Calculations on MnTe2 in P63mc (on the lattice of TiTe2) with rev-vdW-DF2 yield a DOS near EF (about ±0.2 eV) of 0.692 states/eV per atom, a near-EF spin polarization of -17.88 % and a maximum site-projected spin moment of 2.884 μB. In experiments on unstrained MnTe2 (Pa-3), the ordered moment is 4.28 μB (for Mn, at 4 K).
With DFT (r2SCAN), we obtain for Pb₆CdS₇ in I4/mmm (+1% biaxial (001) strain at constant perpendicular cell length) an average nearest-neighbor distance ⟨dNN⟩ of 2.768 Å, a shortest center-to-vertex distance in the Cd coordination polyhedron of 2.601 Å and a d_max from Cd to its first coordination shell of 3.000 Å.
Calculations on Ca₂Ag₈BiSb in P4̄m2 (shear strain of +4.5% between the [100] and [001] directions) with DFT (LDA) yield a DOS near EF (about ±0.4 eV) of 0.341 states/eV per atom.
Calculations on Sc₃CoGa₃Ge₂ in P6̄2m (uniaxial strain ε = -0.75% along [11̄00]) with HSE12s yield a DOS near EF (about ±0.2 eV) of 0.204 states/eV per atom, an energy difference ΔE with respect to the unstrained lattice of 0.520 meV per atom and an axial stress under uniaxial loading (tensile positive) of -1.292 GPa.
Calculations on TlGeSbBr₆ in P312 with DFT-PBEsol yield a mean atomic volume of 34.8 A^3/atom.
Calculations on LiSr₂AgO₄ in P4/mmm with vdW-DF2 yield an electron effective mass m* of 1.01 m_e.
With DFT (LDA), we obtain for CuAlS₂ in Pmn2₁ (remark: doubtful) an extinction coefficient k at 193 nm of 1.851.
Calculations on NbAg₃ in Fm3̄m with mBEEF yield a mean atomic volume of 17.1 A^3/atom.
Calculations on MgBeMn2Te4 in Cm with DFT-PBEsol yield an electron effective mass m* of 3.47 m_e.
With DFT-PBEsol, we obtain for BaMg2Si2O7 in C2/c a lowest Γ-point phonon frequency excluding acoustic modes (imaginary reported as negative) of 58.46 1/cm, an ε∞ (isotropic average) of 2.943 and a direction-averaged n(0) of 1.716.
Calculations on Ta₂NbGe₂ in P4/mbm with DFT (r2SCAN) yield a calculated density of 12.02 g/cm^3, an average nearest-neighbor distance ⟨dNN⟩ of 2.621 Å, a lattice parameter a of 6.837 Å, a cell parameter along the c axis of 3.546 Å and an average distance from the Ta site to its 6 nearest neighbors of 2.687 Å.
With DFT-PBEsol, we obtain for MgV₂O₅ in Cmcm (12 GPa) (remark: doubtful: the result may have an error that comes from the set-up or the analysis) a maximum site-projected spin moment of 0.660 μB.
Calculations on ordered CsCuCdSe₁.₅S₀.₅ in Cm (uniaxial strain ε = +2.25% along [100]) with hybrid DFT (HSE06) yield a computed minimum vertical band gap of 3.146 eV, an energy difference ΔE with respect to the unstrained lattice of 1.047 meV per atom and an axial stress under uniaxial loading (tensile positive) of 0.488 GPa.
With DFT (r2SCAN), we obtain for V2Au in I4/mmm a DOS near EF (about ±0.2 eV) of 0.625 states/eV per atom and a mean Fermi velocity ⟨vF⟩ of 3.656 10⁵ m/s.
Calculations on CaCu₆Ga₂ in P4/mmm with DFT-PBEsol yield a DOS near EF (about ±0.2 eV) of 0.359 states/eV per atom.
Calculations on Ta₂Au in C2/m with DFT (r2SCAN) yield a DOS near EF (about ±0.2 eV) of 0.763 states/eV per atom, a VRH shear modulus G of 62.86 GPa, an E_VRH of 170.4 GPa, a νH of 0.355, a polycrystalline P-wave velocity of 4.010 km s⁻¹ and a speed of sound (shear waves, polycrystal) of 1.900 km s⁻¹.